## ZrRh2 in No. 227
MACE-MPA-0 (machine-learned potential) results
volume: 16.7 Å3/atom

## ordered Cd0.25Zn0.75Se in No. 215
r²SCAN results
volume: 24.2 Å3/atom

## TaPd2Ni in P4/mmm
HSE03 results
volume: 14.3 Å3/atom

## BaAu2Ga2 in No. 139
HSE06 results
volume: 23.5 Å3/atom

## W2V2CN3 in Cmmm
PET-OMat-S (machine-learned potential) results
volume: 9.7 Å3/atom

## TaF4 in I4/mmm
r²SCAN+D3(BJ) results
volume: 13.0 Å3/atom

## W2MoGeC4 in No. 156, -0.5% equibiaxial strain in (11-20)
PET-OMat-S (machine-learned potential) results
volume: 12.7 Å3/atom

## Mg4InSn in No. 123
MS-B86bl results
volume: 26.5 Å3/atom

## PbCdSe2 in No. 26
r²SCAN results
volume: 33.1 Å3/atom

## Sc2S3 in R-3, at 0.5 GPa
PBEsol results
volume: 20.9 Å3/atom

## Sr2CdCu in No. 160
r²SCAN results
volume: 35.8 Å3/atom

## BeHgZn2S4 in R3m
HSE06 results
volume: 19.8 Å3/atom

## BCl in No. 137, at 1.5 gigapascals
LDA results
volume: 17.3 Å3/atom
expt.: BCl (P42/nmc) at ambient pressure: volume = 22.29 Å³/atom (diffraction)

## ordered Ga0.25Al0.75P in No. 156
r²SCAN results
volume: 20.5 Å3/atom

## WRu3 in P63/mmc
HISS results
volume: 13.7 Å3/atom

## BaSrCa2Sb2O in No. 107, -1.2% equibiaxial strain in (001)
r²SCAN results
volume: 28.8 Å3/atom

## ZnTe in F-43m, at 2 GPa
PBEsol results
volume: 26.9 Å3/atom
expt.: ZnTe (F-43m) at ambient pressure: volume = 28.22 Å³/atom (diffraction)

## In2SnGeSe4 in No. 10
r²SCAN results
volume: 25.0 Å3/atom

## SrAgGa2Sn in No. 44
LDA results
volume: 22.1 Å3/atom

## Ga2Te5 in I4/m, +1.5% uniaxial strain along [100]
LDA results
volume: 30.3 Å3/atom

## ordered Mg0.75Zn0.25O in No. 47
PBEsol results
volume: 9.4 Å3/atom

## Cs2BaCd2Se4 in No. 12, [100] axis strained uniaxially by +2.4%
PET-OMAD-S (machine-learned potential) results
volume: 34.7 Å3/atom

## NbCoCuAl in No. 216
PBEsol results
volume: 13.1 Å3/atom

## ordered Sn0.625Si0.375 in No. 8
PET-OMAD-S (machine-learned potential) results
volume: 28.7 Å3/atom